When Nb<sub>2</sub>Ta<sub>3</sub>TiC<sub>3</sub> [No. 156] is calculated with DFT-r2SCAN, the a is 3.104 angstrom and the lattice parameter c is 14.86 angstrom.
We ran DFT-r2SCAN on the point defect Ni<sub>Au</sub> in AuRuTa [No. 107] (1 out of 9) and found that its a is 3.302 angstrom, its lattice parameter c is 8.854 angstrom, its average distance from the impurity site to the 10 nearest atoms is 2.725 angstrom and its relative change in volume per atom is -1.479 %.
When the point defect Pb<sub>In</sub> in InRh<sub>2</sub>Mn [No. 225] (1 out of 8) is calculated with DFT-r2SCAN (remark: not the ground state), the a is 6.262 angstrom, the average distance from the impurity site to the 8 nearest atoms is 2.725 angstrom and the relative change in volume per atom is 0.597 %.
We ran DFT-r2SCAN on Cd substituting for Mg in MgLaPd4In2 [R-3m] (1 in 4) and found that its a is 4.556 angstrom, its lattice parameter c is 26.23 angstrom, its average distance from the impurity site to the 8 nearest atoms is 2.783 angstrom and its relative change in volume per atom is 0.478 %.
We ran DFT-HSE06 on wurtzite MgTe and found that its a is 4.573 angstrom and its lattice parameter c is 7.439 angstrom. Experimentally, it has a = 4.53, c = 7.34 Å (wurtzite).
We ran DFT-r2SCAN on the point defect Bi<sub>Hg</sub> in TlHg<sub>2</sub>AgS<sub>4</sub> [No. 121] (doped with 12.5% bismuth) and found that its a is 5.966 angstrom, its lattice parameter c is 11.91 angstrom, its average distance from the impurity site to the 4 nearest atoms is 2.717 angstrom and its relative change in volume per atom is 2.432 %.
When the point defect Al<sub>Mg</sub> (site 3 of 3) in Cd<sub>3</sub>Mg<sub>3</sub>S<sub>5</sub>Se [No. 6] (1 out of 6) is calculated with DFT-r2SCAN, the a is 7.105 angstrom, the b-axis length is 4.108 angstrom, the lattice parameter c is 10.14 angstrom, the average distance from the impurity site to the 4 nearest atoms is 2.322 angstrom and the relative change in volume per atom is 0.473 %.
We ran DFT-r2SCAN on the point defect Cd<sub>Mg</sub> in Au<sub>5</sub>MgSr [No. 119] (1 out of 4) and found that its a is 7.229 angstrom, its lattice parameter c is 5.436 angstrom, its average distance from the impurity site to the 10 nearest atoms is 2.944 angstrom and its relative change in volume per atom is 0.572 %.
When the Y-Mn-Pt compound YMnPt6 [P4/mmm] is calculated with DFT-r2SCAN, the a is 4.011 angstrom and the lattice parameter c is 8.012 angstrom.
When the point defect Bi<sub>Pt</sub> in PtSn<sub>3</sub>S<sub>3</sub>Se<sub>5</sub> [No. 156] (1 out of 4) is calculated with r2SCAN+rVV10, the a is 3.755 angstrom, the lattice parameter c is 23.95 angstrom, the average distance from the impurity site to the 6 nearest atoms is 2.763 angstrom and the relative change in volume per atom is 2.226 %.
When Sn substituting for Te (next to 2 Cu and 2 Ge) in Cu2GeTe3 [Cm] (1 in 15) is calculated with DFT-PBEsol, the a is 7.290 angstrom, the b-axis length is 12.48 angstrom, the lattice parameter c is 4.251 angstrom, the average distance from the impurity site to the 4 nearest atoms is 2.634 angstrom and the relative change in volume per atom is -0.289 %.
We ran DFT-r2SCAN on SnRh<sub>6</sub>Sb [No. 225] and found that its a is 7.850 angstrom.
We ran DFT-r2SCAN on the point defect S<sub>O</sub> in OsRuSrO<sub>6</sub> [No. 149] (doped with 5.56% sulfur) (remark: doubtful) and found that its a is 5.284 angstrom, its lattice parameter c is 5.301 angstrom, its average distance from the impurity site to the 2 nearest atoms is 2.296 angstrom and its relative change in volume per atom is 2.772 %.
When CoIrTa [No. 194] is calculated with DFT-r2SCAN, the a is 4.232 angstrom, the lattice parameter c is 5.330 angstrom, the D<sub>calc</sub> is 17.35 g/cc, the average nearest-neighbor distance is 2.517 angstrom and the separation of the closest pair of atoms is 2.444 angstrom.
We ran DFT-r2SCAN on In<sub>5</sub>Hf<sub>2</sub> [No. 127] and found that its a is 10.32 angstrom, its lattice parameter c is 3.054 angstrom, its D<sub>calc</sub> is 9.510 g/cc, its average nearest-neighbor distance is 3.047 angstrom and its separation of the closest pair of atoms is 3.039 angstrom. Measurements on it find a = 10.247, c = 3.057 Å (single crystal, single-crystal X-ray diffraction).
We ran DFT-r2SCAN on the point defect Ni<sub>Zn</sub> in Zn<sub>3</sub>Pt<sub>2</sub>La [No. 191] (1 out of 18) and found that its a is 5.440 angstrom, its lattice parameter c is 4.217 angstrom, its average distance from the impurity site to the 8 nearest atoms is 2.634 angstrom and its relative change in volume per atom is -0.711 %.
When the point defect Sb<sub>Nb</sub> in ilmenite-type NbLiO<sub>3</sub> [No. 148] (1 out of 8) is calculated with DFT-r2SCAN, the a is 5.216 angstrom, the lattice parameter c is 14.23 angstrom, the average distance from the impurity site to the 6 nearest atoms is 1.999 angstrom and the relative change in volume per atom is 0.267 %.
When AlLa<sub>2</sub>SrO [No. 10] is calculated with DFT-r2SCAN, the a is 5.064 angstrom, the b-axis length is 5.081 angstrom and the lattice parameter c is 5.066 angstrom.
We ran DFT-PBEsol on Sn2CdSeTe2 [C2] and found that its a is 7.463 angstrom, its b-axis length is 12.82 angstrom, its lattice parameter c is 4.319 angstrom, its D<sub>calc</sub> is 6.741 g/cc, its average nearest-neighbor distance is 2.976 angstrom and its average distance between Cd and its 6 nearest neighbours is 2.988 angstrom.
When SnCdO<sub>2</sub> [No. 25] is calculated with r2SCAN+D3(BJ), the a is 3.814 angstrom, the b-axis length is 11.09 angstrom and the lattice parameter c is 4.776 angstrom.
When SiGe<sub>8</sub>C [No. 8] is calculated with DFT-PBEsol, the a is 6.700 angstrom, the b-axis length is 3.861 angstrom, the lattice parameter c is 15.99 angstrom, the D<sub>calc</sub> is 5.037 g/cc, the average nearest-neighbor distance is 2.307 angstrom and the average distance between Si and its 4 nearest neighbours is 2.384 angstrom.
We ran r2SCAN+rVV10 on Ta substituting for W (site 2 of 2) in W2Mo2SSe7 [P3m1] (1 in 6) and found that its a is 3.306 angstrom, its lattice parameter c is 26.00 angstrom, its average distance from the impurity site to the 6 nearest atoms is 2.564 angstrom and its relative change in volume per atom is 0.589 %.
We ran DFT-r2SCAN on the point defect Ta<sub>Ti</sub> in GaTi<sub>2</sub>N MAX phase (1 out of 16) and found that its a is 2.999 angstrom, its lattice parameter c is 13.30 angstrom, its average distance from the impurity site to the 3 nearest atoms is 2.135 angstrom and its relative change in volume per atom is 0.421 %.
We ran DFT-HSE06 on Te substituting for S (site 1 of 3) in Ag3AsS4 [Pmn21] (1 in 16) and found that its a is 7.954 angstrom, its b-axis length is 7.070 angstrom, its lattice parameter c is 6.698 angstrom, its average distance from the impurity site to the 4 nearest atoms is 2.709 angstrom and its relative change in volume per atom is 2.092 %.